Calculated properties

* tetragonal ordered Ba0.5Sr0.5MoO3 (space group P4/mmm, no. 123), -2.4% (001) biaxial strain: DFT-PBEsol strain normal to the (001) plane 1.253 %
* orthorhombic TiSe (titanium monoselenide) (space group Pnma, no. 62): DFT-PBE density of states within about 0.2 eV of the Fermi level 0.537 states/eV per atom
* zinc-blende cadmium oxide: r2SCAN+D4 volume 16 Å³/atom; vs experiment: CdO (Fm-3m): volume = 12.94 Å³/atom (diffraction)
* cubic perovskite cesium manganese fluoride: SCAN largest spin moment on one atom 4.588 μB; vs experiment: ordered moment = 4.77 μB (for Mn, 10 K, neutron powder diffraction)